According to PBE+D3(BJ), MnPbCl2I2 (space group P2/m, monoclinic) (remark: doubtful) has an average electron effective mass of 3.07 mₑ.

At the PBE+D3(BJ) level, SnGeSi2O8 (space group C2) shows an average electron effective mass of 0.59 mₑ.

At the DFT (PBE) level, Bi3Cs12Sb (space group Pm-3m, cubic) (remark: doubtful: the gap is so narrow that the bands may be inverted) shows an average electron effective mass of 0.11 mₑ.

According to DFT-LDA, a sheet of HfSSe (space group P3m1) (3 layers) has an average electron effective mass of 0.36 mₑ.

According to PBEsol+D3, Al3AsPSb (space group C222_1, orthorhombic) (remark: doubtful) has an average electron effective mass of 0.34 mₑ.

According to r2SCAN+D3(BJ), Ga8Te3Se3S2 (space group Pm) has an average electron effective mass of 0.19 mₑ.

According to DFT (PBEsol), La3YAl4O12 (space group Im-3m) has an average electron effective mass of 0.51 mₑ.

According to DFT (PBEsol), Tl3AsSe2S (space group Cm, monoclinic) has an average electron effective mass of 0.28 mₑ.

At the DFT-LDA level, Hf2TiSnO8 (space group P2) (remark: doubtful) shows an average electron effective mass of 1.12 mₑ.

According to DFT (PBEsol), Hf3S5Se (space group R3, rhombohedral) has an average electron effective mass of 0.55 mₑ.

According to PBE+D3(BJ), a sheet of BiSb3Se3Te3 (space group Cm) (1 layer) has an average electron effective mass of 0.11 mₑ.

At the DFT (PBEsol) level, MgZnHfSnO6 (space group R3) shows an average electron effective mass of 0.33 mₑ.

At the PBE+D3(BJ) level, MoZrTeO8 (space group P3m1, trigonal) (remark: doubtful) shows an average electron effective mass of 3.76 mₑ.

At the DFT (PBE) level, MgZn2HgSe4 (space group Pmm2) shows an average electron effective mass of 0.08 mₑ.

At the PBE+D3(BJ) level, a sheet of ordered InSe0.5S0.5 (space group R3m, rhombohedral) (2 layers) shows an average electron effective mass of 0.19 mₑ.

According to DFT (PBE), NaAgP4Bi2Se12 (space group P1) (remark: doubtful) has an average electron effective mass of 1.01 mₑ.

According to r2SCAN meta-GGA, Na3BSeS2 (space group C2/c, monoclinic) has an average electron effective mass of 1.33 mₑ.

According to DFT (PBE), W3S4Se2 (space group Cm, monoclinic) has an average electron effective mass of 0.52 mₑ.

At the PBE+D3(BJ) level, ZnHgSe2O8 (space group Pm, monoclinic) shows an average electron effective mass of 0.30 mₑ.

According to LAK, GaInAlAs3 (space group P1, triclinic) has an average electron effective mass of 0.09 mₑ.

According to DFT-LDA, SnHf2GeO8 (space group Immm, orthorhombic) has an average electron effective mass of 0.36 mₑ.

According to r2SCAN meta-GGA, RbLuOS (space group R3m) has an average electron effective mass of 0.40 mₑ.

At the DFT (PBEsol) level, NbTa3Al4O16 (space group Immm, orthorhombic) shows an average electron effective mass of 0.86 mₑ.

At the DFT-LDA level, α-Ga2O3 (space group R-3c) shows an average electron effective mass of 0.21 mₑ. Measurements on Ga2O3 (alpha (corundum, rhombohedral), R-3c) find an electron mass of 0.316 m_e (film, along c, infrared ellipsometry).